Computed values

Task: estimate the PBE+D3 result for the (11-20) AlB2P3 surface (P3m1) (6.8 Å film).
Answer: electron affinity (EA) 4.7 eV

Q: What does GGA-PBE give for FeCo4 (Immm)?
A: The net spin moment is 1.8 Bohr magnetons per atom.
Experiment gives Fe0.2Co0.8 (alloy) a saturation moment per atom of 1.95 μB.

Q: What does GGA-PBE give for a 2D slab of ordered Hf0.75Zr0.25Se2?
A: The electron affinity (EA) is 5.0 eV.

Q: What does GGA-PBEsol give for the (11-20) Hg2CdS3 surface (P3m1) (4.2 Å film)?
A: The surface energy per unit area is 0.2 J/m2.

Task: estimate the GW (G₀W₀@PBE) result for ordered Zr0.25Ti0.75O2 (Pm).
Answer: calculated band gap Eg 5.1 eV

Q: What does GGA-PBEsol give for an arsenic dopant on a selenium site in a sheet of Ga2AlIn3S3Se3 (1 in 9)?
A: The a-axis lattice constant is 6.485 Å, the height difference Δz between the highest and lowest atoms is 5.278 Å, the doped-site bond distance d_avg, averaged over the 3 nearest neighbours is 2.612 Å and the change in the in-plane area per atom is -1.375 %.

Task: estimate the SevenNet-0+D3(BJ) (machine-learned potential) result for GaAl3B2P6 (Pm).
Answer: formation energy per atom -0.3 eV per atom

Q: What does r²SCAN give for the (010) BiInAg surface (Imm2) (6.3 Å film) (remark: doubtful: it includes the strain energy of another functional's geometry)?
A: The surface energy per unit area is 0.5 J/m2.

Task: estimate the rev-vdW-DF2 result for Al substituting for Si in fluorite-type CoSi2 (Fm-3m) (1 in 16) (remark: doubtful: it includes the strain energy of another functional's geometry).
Answer: substitution energy E_sub -0.1 eV

Task: estimate the r²SCAN result for the (101) Cu2Ca3O4Cl2 surface (I4/mmm) (7.6 Å film) (remark: doubtful: it includes the strain energy of another functional's geometry).
Answer: surface energy per unit area 1.0 J/m2

Q: What does LDA give for a neutral Mg interstitial in MgAg6Zn (P4/mmm) (32-atom cell, from the pure elements) (remark: doubtful: it includes the strain energy of another functional's geometry)?
A: The defect formation enthalpy ΔHf is 0.3 eV.

Task: estimate the GGA-PBEsol result for neutral germanium on the silicon site (next to 4 Ge) in ordered Ge0.6Si0.4 (R-3m) (30-atom cell, Ge-rich).
Answer: defect formation enthalpy ΔHf 0.0 eV

Q: What does LAK give for cubic TiBaO3 (Pm-3m)?
A: The CBM effective mass is 0.67 m_e.
When TiBaO3 (phase not stated) is measured, the electron mass is 10 m_e (smallest effective mass, slightly oxygen-deficient).

Task: estimate the GGA-PBE result for PbMg2 (Fm-3m).
Answer: average DOS within approximately ±0.4 eV of the Fermi level 0.156 states/eV per atom

Task: estimate the GGA-PBE result for a selenium dopant on an arsenic site in GaIn2P2As (P3m1) (1 in 4) (remark: doubtful).
Answer: substitution energy E_sub 0.1 eV

Q: What does GGA-PBEsol give for the (11-20) TaNaN2 surface (R-3m) (4.7 Å film)?
A: The surface energy per unit area is 2.2 J/m2.

Q: What does GGA-PBEsol give for an arsenic dopant on a silicon site (site 8 of 8) in GeSi2 (Cm) (1 in 16)?
A: The a-axis lattice constant is 20.19 Å, the lattice constant b is 3.913 Å, the unit-cell parameter c is 6.780 Å, the doped-site bond distance d_avg, averaged over the 4 nearest neighbours is 2.461 Å and the change in cell volume per atom is 0.255 %.

Q: What does GFN1-xTB (tight binding) give for ordered In0.5Al0.5P (P3m1)?
A: The volume is 24 Å3/atom.

Task: estimate the LDA result for ZnPdBe4 (F-43m).
Answer: average DOS within approximately ±0.4 eV of the Fermi level 0.169 states/eV per atom

Q: What does GGA-PBE give for the (11-20) Al2NP surface (R3m) (3.4 Å film)?
A: The IP is 5.9 eV.

Task: estimate the GGA-PBEsol result for the (100) In2Te5 surface (I4/m) (8.0 Å film).
Answer: surface energy per unit area 0.2 J/m2

Q: What does GGA-PBEsol give for the (001) surface of rock-salt SnSe (Fm-3m) (8.9 Å film)?
A: The surface energy per unit area is 0.3 J/m2.

Q: What does GGA-PBE give for the (010) surface of In3PAsSb (Imm2) (8.9 Å film)?
A: The IP is 4.7 eV.

Q: What does GGA-PBEsol give for a sheet of HfSSe (P-3m1) (3 layers) (remark: doubtful)?
A: The IP is 6.0 eV.

Q: What does LDA give for tetragonal HfO2?
A: The a-axis lattice constant is 3.537 Å, the unit-cell parameter c is 5.102 Å, the ρ is 10.95 g cm⁻³, the ⟨dNN⟩ is 2.051 Å and the minimum interatomic distance is 2.051 Å.
Experimentally, HfO2 (phase not stated) has a density of 10.108 g/cm³ (X-ray diffraction).

Task: estimate the GGA-PBE result for a tin dopant on a gallium site in ordered In0.5Ga0.5N (R3m) (1 in 7).
Answer: a-axis lattice constant 3.425 Å, unit-cell parameter c 16.86 Å, doped-site bond distance d_avg, averaged over the 4 nearest neighbours 2.145 Å and change in cell volume per atom 2.739 %

Task: estimate the PBE+D3(BJ) result for the (010) Sn2SiGe3 surface (Cm) (8.4 Å film, hydrogen-capped).
Answer: IP 4.6 eV

Q: What does LDA give for a 2D slab of PbGeO2 (Pc) (1 layer)?
A: The IP is 4.9 eV.

Q: What does r²SCAN give for ZnSiN2 (R-3m)?
A: The a-axis lattice constant is 2.821 Å and the unit-cell parameter c is 14.91 Å.

Task: estimate the r²SCAN result for the (110) ordered Ge0.25Si0.75 surface (Cmcm) (12.7 Å film, hydrogen-capped).
Answer: electron affinity (EA) 3.7 eV

Task: estimate the PBE+D3 result for the (11-20) MgGaInO4 surface (R3m) (6.6 Å film) (remark: doubtful: it includes the strain energy of another functional's geometry).
Answer: surface energy per unit area 1.4 J/m2

Q: What does LDA give for tetragonal TiSrO3?
A: The volume is 11 Å3/atom.
Measurements on it find a volume of 11.84 Å³/atom (diffraction).